Computed values

tungsten disulfide, nanosheet, at the lattice parameters of WSe2 by GGA-PBE → ionization energy 5.49 eV
Cs2SnPbCl6 (space group P4/mmm), +1% biaxial strain in the (001) plane by GGA-PBE → hole mass (harmonic mean over directions) 0.151 m_e, energy relative to the unstrained cell 1.535 meV/atom, mean in-plane stress, positive in tension 0.662 GPa
marcasite ruthenium diphosphide, biaxial ε_∥ = +1.5%, (100) plane by r²SCAN → calculated smallest direct gap 1.136 eV
MoNb2HfN4 (space group P2/m), biaxial ε_∥ = +1%, (001) plane by GGA-PBEsol → lattice constant a 5.087 Å, lattice constant b 2.954 Å, lattice constant c 5.751 Å, density 9.918 g/cm³, mean distance to the nearest neighbour 2.214 Å, shortest distance from Nb to its first shell of neighbours 2.218 Å
HfSrLi2Ge2 (space group P-62m), uniaxial strain ∥ [11-20]: -2.4% by GGA-PBE → energy relative to the unstrained cell 3.270 meV/atom, uniaxial stress, positive in tension -2.073 GPa
Ni3PdGe2Si2 (space group Pm), uniaxial strain ∥ [100]: -2% by PET-OMat-S (machine-learned potential) → energy relative to the unstrained cell 1.529 meV/atom, uniaxial stress, positive in tension -1.770 GPa
GaAg2Li (space group Fm-3m) by PET-MAD-S 1.6 (machine-learned potential) → volume 15.7 Å³ per atom
NbTaLiNaO6 (space group R3) by GGA-PBEsol → electron effective mass 1.15 electron masses
TaScSr2O6 (space group C2/c), +1.5% biaxial strain in (001), no Poisson relaxation by MACE-MPA-0 (machine-learned potential) → energy relative to the unstrained cell 6.148 meV/atom, mean in-plane stress, positive in tension 4.728 GPa
Ni2Co2GeSi3 (space group Pm) by GGA-PBEsol → density of states within about 0.2 eV of the Fermi level 0.380 states/eV per atom
TaSi5C6 (space group Pm) by GGA-PBE → mean distance from the Ta site to its 4 nearest neighbours 2.063 Å
scandium niobate (space group P-4m2), at a pressure of 6 GPa by GGA-PBEsol → volume 10.1 Å³ per atom
Mo3WS7Se (space group P3m1), uniaxial strain ∥ [1-100]: -1.5% by PET-MAD-S 1.6+D3(BJ) (machine-learned potential) → volume 18.0 Å³ per atom
CSi2 (space group C2/m), -2.4% biaxial strain in (100), no Poisson relaxation by GGA-PBE → mean distance to the nearest neighbour 1.793 Å, shortest distance from Si to its first shell of neighbours 1.913 Å, longest distance from Si to its first shell of neighbours 1.916 Å
AlGa2SbAs2 (space group P3m1) by r²SCAN (remark: without LO-TO splitting) → highest zone-center phonon 368 cm⁻¹
M'-yttrium tantalate (space group P2/c) by GGA-PBE → calculated smallest direct gap 4.438 eV; vs measured: YTaO4 (C2/c): optical gap = 5.0 eV (single crystal, absorption edge from Tauc plots of polarized transmittance)
GeSi4C5 (space group R3m) by SCAN → electron effective mass 0.30 electron masses
Ta5B6 (space group Cmmm) by GGA-PBE → calculated band gap 0.00 eV
wurtzite CdSe (space group P63mc), -2.4% biaxial strain in the (0001) plane by bond-order (force field) → volume 26.8 Å³ per atom; vs measured: unstrained CdSe (P63mc): volume = 28.05 Å³/atom (diffraction)
GeBi4Te7 (space group P-3m1) by rev-vdW-DF2 → lattice constant a 4.389 Å, lattice constant c 23.98 Å, density 7.476 g/cm³, mean distance to the nearest neighbour 3.083 Å, shortest distance from Ge to its first shell of neighbours 3.024 Å, longest distance from Ge to its first shell of neighbours 3.024 Å; vs measured: a = 4.348 Å (trigonal), density = 7.61 g/cm³ (hexagonal)
PtSn3Se8 (space group P-3m1), biaxial ε_∥ = +1.6%, (0001) plane by r2SCAN+rVV10 → lattice constant a 3.862 Å, lattice constant c 23.57 Å, density 6.452 g/cm³, mean distance to the nearest neighbour 2.681 Å, shortest distance from Sn to its first shell of neighbours 2.725 Å, longest distance from Sn to its first shell of neighbours 2.727 Å
Zn4MgO5 (space group R3m) by GGA-PBE → electron effective mass 0.18 electron masses
LiMnO2 (space group Fddd), -2.25% biaxial strain in the (001) plane by GGA-PBEsol → lattice constant a 7.718 Å, lattice constant b 7.778 Å, lattice constant c 9.467 Å, density 4.389 g/cm³, mean distance to the nearest neighbour 1.905 Å, shortest distance from O to its first shell of neighbours 1.880 Å; vs measured: unstrained LiMnO2 (orthorhombic, Pmmn): density = 4.2 g/cm³
D019 GaTi3 by LAK (remark: doubtful: it includes the strain energy of another functional's geometry) → formation energy -0.31 eV per atom
Cd3SnS4 (space group Cmmm) by GGA-PBEsol → formation energy -0.51 eV per atom
V2FeNiS2 (space group Pm) by PET-OMat-S (machine-learned potential) → shear modulus (Hill average) 57.07 GPa, Young's modulus (Hill average) 151.0 GPa, Poisson's ratio (Hill average) 0.323, longitudinal speed of sound in a polycrystal 5.993 km/s, transverse speed of sound in a polycrystal 3.063 km/s, elastic Debye temperature 437.1 K
HfZrGeSiO8 (space group I-4), +1.6% biaxial strain in the (001) plane, other dimensions held by HSE06@PBE → calculated smallest direct gap 6.013 eV
HgCdBa2Te4 (space group Pmn21) by GGA-PBEsol → density 6.231 g/cm³, mean distance to the nearest neighbour 2.937 Å, lattice constant a 4.608 Å, lattice constant b 8.325 Å, lattice constant c 15.26 Å, mean distance from the Te site to its first shell of neighbours 2.778 Å
SnBaCs2I6 (space group P4/m), biaxial ε_∥ = +1%, (001) plane by GGA-PBEsol → energy relative to the unstrained cell 0.888 meV/atom, mean in-plane stress, positive in tension 0.288 GPa
Zn2SSe (space group R3m), at a pressure of 2 GPa by PBE+D3 → hole mass (harmonic mean over directions) 0.298 m_e
silicon phosphide, nanosheet, under an in-plane biaxial strain of -1% by LAK → calculated smallest direct gap 2.468 eV
Bi2Se2Te, nanosheet by HSE06@PBE → calculated smallest direct gap 1.966 eV